DFT results

| Compound | Symmetry | Case | lab value | Functional | Remark | Work function Φ [eV] |
|---|---|---|---|---|---|---|
| Li4OI2 | - | Va_{I} (q = 0) in a sheet, 28 atoms/cell | - | LDA | doubtful | 3.01 |
| TaAg | #129 | (001)-oriented surface, 6.0 Å thick film | - | WC | - | 4.77 |
| B20 NiSi | #198 | (001)-oriented surface, 6.7 Å thick film | NiSi (Pnma): work function = 4.82 eV | LDA | - | 4.77 |
| GeSSe | #10 | sheet, 3 ML | - | PBE+D3(BJ) | - | 5.67 |
| ZrSeTe | #156 | sheet, 1-layer-thick film | - | PBE+D3(BJ) | doubtful | 4.87 |
| HfZr2N3 | I4/mmm | (110) surface, 4.6 Å film | - | rev-vdW-DF2 | - | 2.81 |
| LuNi2B2C | #139 | (100)-oriented surface, 3.4 Å thick film | - | LDA | - | 4.84 |
| CuCrTe2 | #115 | sheet, 1-layer-thick film | - | rev-vdW-DF2 | - | 4.80 |
| Ta2ZrN3 | #189 | (10-10)-oriented surface, 13.7 Å thick film | - | PBE | - | 4.74 |
| body-centered cubic Li | - | (110)-oriented surface, 7.3 Å thick film | Li (Im-3m): work function = 2.9 eV | r2SCAN | - | 3.32 |
| NiPd | #164 | (10-10)-oriented surface, 4.7 Å thick film | - | PBE | - | 5.09 |
| hexagonal Ni3Sn | - | (0001)-oriented surface, 6.4 Å thick film | - | optB88-vdW | - | 4.71 |
| C40 TaSi2 | P6222 | (0001) surface, 6.6 Å film | TaSi2 (P6222): work function = 4.71 eV (298 K) | r2SCAN+SOC | - | 4.23 |
| W2Mo5 | - | (0001) film, ~13 Å thick ({111} of the parent cubic lattice), outermost Mo replaced by Nb | - | PBEsol | - | 3.55 |
| NiAl | - | (110) film, about 12 Å thick, with platinum in place of the outermost aluminum | - | PBE | - | 5.13 |
| MoPt2-type VPt2 | #71 | (010)-oriented surface, 3.8 Å thick film | - | PBE | - | 5.50 |
| RhPt | P4/mmm | (110) surface, 5.8 Å film | - | PBEsol | - | 5.48 |
| NiAs-type CrTe | #194 | (11-20)-oriented surface, 4.0 Å thick film | - | PBE | - | 4.18 |
| NaLiGaH2 | #107 | (110)-oriented surface, 8.5 Å thick film | - | PBE | - | 2.20 |
| ZnSb2 | #205 | (001)-oriented surface, 6.6 Å thick film | - | LDA | - | 4.90 |
| FeB | - | (001) film, about 7 Å thick, with aluminum in place of the outermost boron | - | PBE | - | 4.04 |
| Pt2Mo-type VNi2 | - | (001)-oriented surface, 3.8 Å thick film | - | PBEsol | - | 5.06 |
| pyrite-type PdSe2 | - | (001)-oriented surface, 6.2 Å thick film | PdSe2 (puckered pentagonal layered, Pbca): work function = 4.88 eV (film, 20 layers, Kelvin probe force microscopy) | PBEsol | - | 5.05 |
| hcp Ni | #194 | (0001)-oriented surface, 4.1 Å thick film | Ni (phase not stated): work function = 5.15 eV (clean surface in vacuum) | PBE | - | 5.04 |
| PtAs2 | #164 | (10-11)-oriented surface, 15.7 Å thick film | - | r2SCAN | - | 4.80 |
| D03 Fe3Co | Fm-3m | (110) surface, 4.0 Å film | - | PBE | - | 4.71 |
| HfTa2C3 | #164 | (10-10)-oriented surface, 8.3 Å thick film | - | PBEsol | - | 4.52 |
| TiNiGe | #62 | (100)-oriented surface, 6.2 Å thick film | - | PBEsol | - | 2.99 |
| ordered NiGe0.5Si0.5 | #26 | (010)-oriented surface, 16.8 Å thick film | - | LDA | - | 4.70 |
| SnSb | #53 | (100)-oriented surface, 6.0 Å thick film | - | PBEsol | - | 3.81 |
| W2Ta | #164 | (10-10)-oriented surface, 15.8 Å thick film | - | PBE | - | 4.19 |
| NiFe | #187 | (11-20)-oriented surface, 4.9 Å thick film | - | PBE | - | 3.75 |